Crystal & Symmetry & Theory & Result & experiment \\
\hline
Zr2CoNiSb2 & I-42d & r²SCAN & volume 18.8 A^3/atom & - \\
alpha-Sr2VO4 & - & r2SCAN+U & largest sphere-integrated spin magnetisation 0.77 μ_B & - \\
La2ThRe2N6 & I4/mmm & r²SCAN & E_form -1.17 eV/atom & - \\
La3RhGa & C2/m & r²SCAN & abs. cross section per particle volume (small sphere in water, 400–700 nm) 16 μm²/μm³; abs. cross section per particle volume (small sphere in water, 700–1350 nm) 5.1 μm²/μm³ & - \\
SrGdAuTe3 & Cmcm & r2SCAN+rVV10 & volume 30.4 A^3/atom & - \\
olivine-type NiPO4 & - & HSE06 & computed band-gap energy 0.18 eV & - \\
Cs2CaThTe4 & P2/m & r2SCAN+rVV10 & m_e* along b 0.39 m₀; effective mass of electrons in the [101] direction 0.61 m₀; electron effective mass at 8° from [10−1] 3.6 m₀ & - \\
C16H14BrNO2 & P21 & r2SCAN+rVV10 & Br NQCC (absolute value) 549 MHz; highest-frequency Br NQR line 275 MHz & - \\
RhPtZn & Pm & r²SCAN & real dielectric function ε_1(633 nm) -15; ε″(633 nm) 21 & - \\
InRh3Te5 & P2/m & HSE06 & computed band-gap energy (incl. SOC) 0.00 eV & - \\
Mg2Hg2OF6 & Fd-3m & r²SCAN & distance to the convex hull 0.0 meV/atom; cohesive energy 3.79 eV/atom; crystallographic density D_x 7.03 g/cc; DFT+SOC formation energy -2.644 eV/atom & - \\
Sc8GaC4 & I4/m & r²SCAN & volume 17.0 A^3/atom & - \\
GaGePo & R-3m & r2SCAN+rVV10 & volume 29.1 A^3/atom & - \\
HfZr3O8 & P-1 & r²SCAN & m_e* 1.80 m₀ & - \\
BaY2In3 & P4/mmm & r²SCAN & abs. cross section per particle volume (small sphere in water, 400–700 nm) 18 μm²/μm³; abs. cross section per particle volume (small sphere in water, 700–1350 nm) 5.2 μm²/μm³ & - \\
Ni2RuInC & P4/mmm & r²SCAN & ρλ along the worst axis 19.5 ×10⁻¹⁶ Ω m² & - \\
Ca3Ga4O9 & Cmm2 & r²SCAN & mean Ca Bader volume 12.4 Å^3; mean Ga Bader volume 8.9 Å^3; mean O Bader volume 15.6 Å^3 & - \\
Cs2CdSnF6 & P4/mmm & r²SCAN & m* of holes parallel to the (001) plane 0.31 m₀; hole effective mass along the c axis 5.7 m₀ & - \\
CaYAuZn & P4mm & r²SCAN & orbital-resolved DOS at E_F for Ca 3d (eV⁻¹ per Ca atom) 0.50; orbital-resolved DOS at E_F for Y 4d (eV⁻¹ per Y atom) 0.80; orbital-resolved DOS at E_F for Au 5d (eV⁻¹ per Au atom) 0.057; orbital-resolved DOS at E_F for Zn 3d (eV⁻¹ per Zn atom) 0.009 & - \\
Cs2MnZr3O8 & R3m & r2SCAN+U & 2p orbital population per O atom (occupied states) 5.0; occupied O 2p band centre relative to the VBM -3.06 eV & - \\
LaRuRhB2 & F222 & r²SCAN & E_form -0.72 eV/atom & - \\
MgVSi2O6 & C2/c & HSE06 & computed band-gap energy 3.56 eV & - \\
C6H12PON3 & R3m & r2SCAN+rVV10 shifted to the HSE06 gap & static refractive index n(0) 1.70; high-frequency dielectric constant 2.89; RI at 589 nm 1.72; long-wavelength birefringence 0.066; Δn(589 nm) 0.069; Abbe number 59 & - \\
PdTe & Fm-3m & r²SCAN & volume 21.6 A^3/atom & PdTe (P63/mmc): volume = 21.17 Å³/atom (diffraction) \\
NiPt5 & P4/mmm & r²SCAN & real dielectric function ε_1(633 nm) -20; ε″(633 nm) 23 & - \\
AgNi2S4 & Fd-3m & HSE06 & computed band-gap energy 0.00 eV & - \\
beta-MnO2 & - & r2SCAN+U shifted to the HSE06 gap & computed absorption edge offset above E_g 0.55 eV; photon energy hν at the 10 per micron onset of direct absorption 2.47 eV; α_dir(589 nm) 0.23 per μm; maximum theoretical PV efficiency for a 0.5-micrometer-thick absorber (direct absorption only) 13.7 % & - \\
Mg2Pd2Sn & P4/mbm & r²SCAN & computed band-gap energy 0.00 eV & - \\
Sn2SbSe & P4/mmm & r2SCAN+rVV10 & NN Sn–Sb separation 3.01 angstrom; NN Sn–Se separation 3.01 angstrom & - \\
CuNiGe2O6 & C2/c & HSE06 & computed band-gap energy 3.52 eV & - \\
HfNbSnB & P-3m1 & r²SCAN & unscreened Drude plasma frequency ħω_p 3.46 eV; minimum unscreened ħω_p over polarizations 3.27 eV; lowest plasmon energy 18.34 eV; percentage of solar radiation absorbed by an opaque slab 47 %; light transmittance τ_v of a 10 nm layer 24 %; width of the photon-energy range with hyperbolic dispersion 0.00 eV & - \\
CuGa2S4 & P-42m & r²SCAN & computed band-gap energy 0.00 eV & - \\